When ZnWO4 (I41/a) is calculated with LC-ωPBE, the calculated E_gap is 8.62 eV. We ran WC on FeMnWZn (F-43m, #216) and found that its DOS within ~0.2 eV of EF is 0.878 states/eV per atom, its ⟨vF⟩ is 1.818 10⁵ m/s, its spin polarization near EF is -80.65 % and its highest spin magnetic moment among all atomic sites is 0.648 μB. We ran r²SCAN on MnCoF6 (R-3) (remark: doubtful) and found that its harmonic mean of the directional hole effective masses is 3.252 mₑ. We ran r2SCAN+D3(BJ) on CdS3Sn2 (Cmmm, #65) (ordered variant in Amm2) and found that its ΔHf is -0.56 eV/atom. We ran SOGGA on AsCr3 (Pm-3n, #223) and found that its DOS within ~0.2 eV of EF is 0.779 states/eV per atom. We ran HSE06 on In7Te10 (R32, #155) ((0001)-plane biaxial strain: +0.75%) and found that its calculated E_gap is 1.75 eV. When nickel tungstate (NiWO4) (P2/c, #13) ((010)-plane biaxial strain: -2%) is calculated with PBEsol (remark: doubtful: the gap is so narrow that the bands may be inverted), the harmonic mean of the directional hole effective masses is 0.977 mₑ. When BeAg2SnTe4 (C2) is calculated with MACE-MPA-0 (machine-learned potential), the ΔE vs. I-42m order is -19.07 meV atom⁻¹. We ran PBEsol on Al2CoPt3 (P4mm, #99) (remark: doubtful) and found that its spin polarization near EF is -33.11 % and its highest spin magnetic moment among all atomic sites is 0.544 μB. We ran HSE06+D3(BJ) on Cu2In2O2SSe (P4mm, #99) (lattice parameters set to Cu2Bi2O2SSe values) and found that its DOS within ~0.2 eV of EF is 0.120 states/eV per atom. We ran r2SCAN+rVV10 on BiInZr6 (Pm-3, #200) (remark: doubtful: it includes the strain energy of another functional's geometry) and found that its ΔHf is -0.29 eV/atom. When Tl2WF6 (P-3m1) (on the lattice of Tl2CrF6) is calculated with PBEsol, the average nearest-neighbour interatomic distance is 2.150 angstrom and the ⟨dNN⟩ (W site, 6-fold coordination) is 1.959 angstrom. When CoInS7Y3 (P63, #173) is calculated with HLE16, the magnetization M is 0.25 μB/atom. When AgAuLa2O4 (P-1, #2) (+2% uniaxial deformation along [010]) is calculated with HSE06, the volume per atom is 18.5 Å³ per atom. When lanthanum oxyorthosilicate (La2SiO5) (C2/c, #15) ((001)-plane biaxial strain: +3%) is calculated with r²SCAN (remark: doubtful), the harmonic mean of the directional hole effective masses is 2.422 mₑ. We ran HSE06 on AlLi2Pd (F-43m, #216) and found that its calculated E_gap is 0.00 eV. When Fe6Mn5Ni (Immm) (on the lattice of Fe6Pt5Ni) is calculated with PBEsol (remark: doubtful: the run may have ended in a false, metastable or unconverged electronic or spin state), the magnetization M is 2.58 μB/atom. We ran PBEsol on Mg2LaZnAs3 (P63/mmc) and found that its ΔHf is -0.77 eV/atom. When BaCuF6Ni (C2, #5) is calculated with PBEsol, the absorption edge at α = 10 μm⁻¹ is 4.999 eV, the reflectance (589 nm) is 4.909 %, the refractive index at 589 nm is 1.569, the extinction coefficient at 589 nm is 0.026, the refractive index at 193 nm is 1.666 and the extinction coefficient at 193 nm is 0.188. We ran LDA on Cd3HgZn3S7 (R3m) and found that its electron band mass is 0.12 mₑ. We ran PBEsol on PdGe2 (C2/m) and found that its DOS within ~0.2 eV of EF is 0.346 states/eV per atom. When AuCu3-type uranium trialuminide (+0.75% uniaxial deformation along [001]) is calculated with TM (remark: not the ground state), the calculated E_gap is 0.00 eV. Experiment gives unstrained UAl3 (Pm-3m) a band gap of 0 eV (a metal, no gap). We ran r2SCAN+D3(BJ) on HfS8Se2Sn4 (C2/m, #12) and found that its calculated minimum direct band gap is 1.380 eV. We ran r²SCAN on Au4Cr (I4/m, #87) (UUD spin structure) and found that its DOS within ~0.4 eV of EF is 0.387 states/eV per atom, its spin polarization near EF is 8.25 %, its highest spin magnetic moment among all atomic sites is 3.805 μB and its ΔE relative to the FM-initialised state is -26.17 meV per Cr atom. In experiments on Au4Cr (Au4X structure, I4/m), the ordered moment is 3.2 μB (for Cr, literature magnetic measurement).